First-principles data

r²SCAN run on Ba2W3O10 (C2/m) finished: formation enthalpy = -2.67 eV/atom
r²SCAN run on Cd2Ge2AsP3 (C2) finished: r2SCAN-BTE κl ∥ a at 300 K = 10.41 W/m·K, b-axis lattice thermal conductivity at 300 K from the Boltzmann transport equation with r2SCAN = 9.84 W/m·K, r2SCAN BTE lattice thermal conductivity along c at 300 K = 11.07 W/m·K, thermal-conductivity-weighted median phonon mean free path at 300 K from r2SCAN BTE calculations = 310.8 nm, direction-averaged phonon thermal conductivity of the isotopically pure crystal at 300 K from the Boltzmann transport equation with r2SCAN = 10.76 W/m·K, fractional four-phonon contribution to the inverse lifetime of heat-carrying phonons at 300 K from Boltzmann transport theory at the r2SCAN level = 11.0 %
PBEsol run on La2YIr (Pnma), wavelength: 633, thickness: 10 finished: color coordinate b* = 6, CIELAB chroma = 7, fraction of incident solar radiation absorbed by a flat surface = 37 %, daylight transmittance at a film thickness of 10 nm = 29 %, spectral bandwidth of optical hyperbolicity = 0.00 eV, ΔR between polarizations at 633 nm = 2 points
r2SCAN, Reuss's bound at 300 K run on BaTi4O9 (Pmmn) finished: bulk modulus in the Reuss approximation at T = 300 K from the r2SCAN meta-GGA = 146.4 GPa
r2SCAN+U run on In2V2O7 (Fd-3m) finished: atomic volume = 10.8 A^3/atom
G0W0@r2SCAN run on Ni3Ti-type ZrPt3 finished: G0W0 quasiparticle lifetime of electrons 2 eV above the Fermi level = 17.9 fs, electron λ_inel (2 eV, G₀W₀) = 4.7 nm, electron λ_inel (5 eV, G₀W₀) = 1.0 nm, τh at 2 eV (G₀W₀) = 12.6 fs, hole IMFP at 2 eV (G0W0) = 3.6 nm
r2SCAN+U run on orthorhombic LaFeO3 (Pnma) finished: formation enthalpy = -2.85 eV/atom [lab value: formation enthalpy -1351 kJ/mol (compiled experimental thermochemistry)]
r²SCAN run on stannite Cu2HgGeS4 (I-42m) finished: bulk modulus = 77 GPa